Calculated properties

Task: estimate the rVV10, Reuss's bound, as under hydrostatic pressure result for Cs$_2$W$_3$O$_9$(TeO$_3$) in P6$_3$.
Answer: K$_0$ 52 GPa

Q: What does r2SCAN+D4 give for B2 LaMg in Pm$\bar{3}$m?
A: The atomic volume is 31 Å³/atom.
In experiments on LaMg (Pm-3m), the volume is 31.29 Å³/atom (diffraction).